cubic STO (space group Pm3̄m, No. 221), neutral missing strontium atom, 40-atom cell by PBEsol => calculated maximum gap around the Fermi energy 2.034 eV, calculated E_LUMO − E_HOMO 0.000 eV [experiment: undoped SrTiO3 (Pm-3m): band gap 3.2 eV (298 K)]
Sn2Si3C5 (space group Cm) by HSE06@PBE => calculated maximum gap around the Fermi energy 1.870 eV, calculated E_LUMO − E_HOMO 1.870 eV
Al2PAs (space group R3m), neutral P interstitial, under -1% of biaxial strain in the (0001) plane ({111} on the underlying cubic axes), 28-atom cell by HSE06 => calculated maximum gap around the Fermi energy 0.610 eV, calculated E_LUMO − E_HOMO 0.419 eV, net μ_spin per cell 0.999 μB, largest local magnetic moment (spin contribution) 0.156 μB
Ge2SiN4 (space group Pm), neutral Ge vacancy (site 4 of 4), 28-atom cell by r²SCAN+D3(BJ) => calculated maximum gap around the Fermi energy 1.923 eV, calculated E_LUMO − E_HOMO 0.000 eV
orthorhombic Mg₃SeTe₂ (space group Imm2, No. 44) by HSE06 => calculated maximum gap around the Fermi energy 3.032 eV, calculated E_LUMO − E_HOMO 3.032 eV
zircon-type scandium phosphate, arsenic-on-phosphorus substitution, 1 in 6 by LDA => calculated maximum gap around the Fermi energy 4.354 eV, calculated E_LUMO − E_HOMO 4.354 eV [experiment: undoped ScPO4 (I41/amd): optical gap 7.0 eV (single crystal, excitonic)]
Mg3PAs (space group Pmm2), neutral As-on-P antisite, 30-atom cell by HSE06@PBE => calculated maximum gap around the Fermi energy 1.926 eV, calculated E_LUMO − E_HOMO 1.926 eV
trigonal GeSi₂ (space group P3̄m1, No. 164), under +1% of biaxial strain in the (0001) plane ({111} on the underlying cubic axes) by HSE06 => calculated maximum gap around the Fermi energy 1.136 eV, calculated E_LUMO − E_HOMO 1.136 eV
orthorhombic Ge₃Si₃N₈ (space group Imm2, No. 44), boron-on-silicon substitution (6-fold site), 1 in 6 by LDA => calculated maximum gap around the Fermi energy 1.233 eV, calculated E_LUMO − E_HOMO 0.000 eV
trigonal InGa₄AlN₆ (space group P3m1, No. 156), iron-on-gallium substitution (site 2 of 4), 8.33% Fe by HSE06 => calculated maximum gap around the Fermi energy 2.273 eV, calculated E_LUMO − E_HOMO 2.273 eV, net μ_spin per cell 5 μB, largest local magnetic moment (spin contribution) 4.029 μB
sulvanite copper niobium sulfide, tantalum-on-niobium substitution, 1 in 4 by HSEsol => calculated maximum gap around the Fermi energy 2.594 eV, calculated E_LUMO − E_HOMO 2.594 eV
novgorodovaite (CaCH₂O₃Cl), neutral missing carbon atom, 32-atom cell by HSE06@PBE => calculated maximum gap around the Fermi energy 4.384 eV, calculated E_LUMO − E_HOMO 4.384 eV
monoclinic Sc₃Ga₂AlN₆ (space group Cm, No. 8), neutral missing scandium atom (site 1 of 3), 36-atom cell by PBEsol0 (remark: doubtful) => calculated maximum gap around the Fermi energy 1.399 eV
4H-zinc sulphide, indium-on-zinc substitution (site 1 of 2), 25% In by PBE => calculated maximum gap around the Fermi energy 0.528 eV, calculated E_LUMO − E_HOMO 0.000 eV [experiment: undoped ZnS (4H, P63mc): band gap 3.85 eV]
GeBi2Sb2Te7 (space group P3m1) by HSE06@PBE => calculated maximum gap around the Fermi energy 0.428 eV, calculated E_LUMO − E_HOMO 0.428 eV
trigonal Mg₃CdZn₂O₆ (space group P3m1, No. 156) by HSE06 => calculated maximum gap around the Fermi energy 2.180 eV, calculated E_LUMO − E_HOMO 2.180 eV
tetragonal MgZnO₂ (space group P4/mmm, No. 123), neutral missing zinc atom, 32-atom cell by HSE06 => calculated maximum gap around the Fermi energy 3.048 eV, calculated E_LUMO − E_HOMO 0.000 eV, largest local magnetic moment (spin contribution) 0.180 μB [experiment: MgZnO2 (alloy, P63mc): band gap 4.5 eV (film)]
monoclinic silica (SiO₂) (space group C2/c, No. 15), nitrogen-on-oxygen substitution (site 3 of 3), 12.5% N by PBEsol => calculated maximum gap around the Fermi energy 4.089 eV, calculated E_LUMO − E_HOMO 0.380 eV [experiment: undoped SiO2 (hexagonal, P3121): band gap 8.9 eV (direct)]
Ge3Si5 (space group Pm), Al substituting for Si (site 5 of 5), 1 in 20 by revPBE => calculated maximum gap around the Fermi energy 0.305 eV, calculated E_LUMO − E_HOMO 0.000 eV
24R-silicon carbide by PBEsol => calculated maximum gap around the Fermi energy 1.605 eV, calculated E_LUMO − E_HOMO 1.605 eV [experiment: band gap 2.73 eV (24R, 8 K, exciton energy gap)]
tetragonal WMoO₆ (space group P4mm, No. 99) by PBEsol0 => calculated maximum gap around the Fermi energy 1.860 eV, calculated E_LUMO − E_HOMO 1.860 eV
rhombohedral zinc silicon nitride (ZnSiN₂) (space group R3m, No. 160), neutral missing zinc atom, 28-atom cell by PBE0 (remark: doubtful) => calculated maximum gap around the Fermi energy 1.859 eV, net μ_spin per cell 1.999 μB
HInO2 (space group Pmn21), P substituting for O (4-fold site), 1 in 16 by HSE06@PBE => calculated maximum gap around the Fermi energy 1.649 eV, calculated E_LUMO − E_HOMO 1.649 eV, net μ_spin per cell 1 μB, largest local magnetic moment (spin contribution) 0.290 μB [experiment: HInO2 (Pmn21): optical gap 3.7 eV (at an unstated temperature, by diffuse reflectance, on a powder)]
zinc-blende magnesium telluride by LAK => calculated maximum gap around the Fermi energy 3.345 eV, calculated E_LUMO − E_HOMO 3.345 eV [experiment: band gap 3.6 eV]